compound; symmetry; functional; remark; heat of formation [eV atom⁻¹]; expt.
CsRbPdF4; No. 47; WC; -; -2.14; -
Au3Cu2Ag; No. 12; PET-MAD-S 1.6 (machine-learned potential); -; -0.01; -
IrAgCu2Al4; No. 156; optB88-vdW; doubtful: it includes the strain energy of another functional's geometry; -0.35; -
RuCo2Ag; No. 156; LAK; doubtful: it includes the strain energy of another functional's geometry; 0.34; -
Nb4V2C3; No. 157; GGA-PBEsol; -; -0.49; -
Y3ScO; No. 221; optB86b-vdW; -; -1.24; -
Tl3Ga3SeS2Te3; P1; DFT-LDA; doubtful: it includes the strain energy of another functional's geometry; -0.22; -
SrZrSi2O7; C2; BLYP; doubtful: it includes the strain energy of another functional's geometry; -3.19; -
MnPt7; Fm-3m; MACE-MPA-0 (machine-learned potential); not the ground state; -0.20; -
ordered Sr0.5Ca0.5I2; No. 65; r2SCAN+SOC; -; -2.02; -
Ca4SnPbTe6; No. 12; r²SCAN; -; -1.39; -
MgSn3O4; Amm2; r2SCAN+rVV10; -; -1.69; -
Ru2O3; Immm; r²SCAN; -; -0.72; -
CaAl2SnO6; No. 146; WC; doubtful: it includes the strain energy of another functional's geometry; -2.65; -
GaAl2P2Sb; No. 156; GGA-PBEsol; -; -0.34; -
V6CoSe2; No. 189; AM05; -; -0.26; -
Mn2FeZn; No. 123; r²SCAN; doubtful: it relaxed to a cell whose proportions differ from the given one's by over 8%; 0.01; -
aluminum selenide; No. 166; PET-OMat-S+D3(BJ) (machine-learned potential); -; -0.79; Al2Se3 (Cc): formation enthalpy -566.8 kJ/mol (powder, 298 K, tabulated standard enthalpy of formation)
Cs2Li2Cd2Se3S; No. 5; DFT-LDA; doubtful: it includes the strain energy of another functional's geometry; -1.17; -
ordered Mg0.5Cd0.5S; No. 123; MS-PBEl; -; -0.94; -
MnPtBr6; R-3; vdW-DF-cx; "not the ground state; doubtful: it includes the strain energy of another functional's geometry"; -0.63; -
MgZn5S2Se2Te2; No. 5; GGA-PBEsol; -; -0.69; -
Heusler MnCo2Sb; No. 225; DFT-LDA; -; 0.01; -
Ag3PdNi; P2/m; GGA-PBEsol; -; 0.10; -
TaNi2P2; No. 164; r²SCAN; -; -0.69; -
CaInAlGe2; No. 156; RPA@r2SCAN; -; -0.34; -
K3Au2I; No. 123; vdW-DF3-opt1; -; -0.74; -
yttrium niobate; No. 36; r²SCAN; -; -3.36; -
CaNiCu2; No. 160; vdW-DF-cx; -; -0.02; -
AlIn2P3; P6322; HSE; -; -0.04; -
Sr2Ni4SiGe3; No. 38; r2SCAN+rVV10; -; -0.55; -
BaSr3H4N4; Imm2; MS-PBEl; -; -0.60; -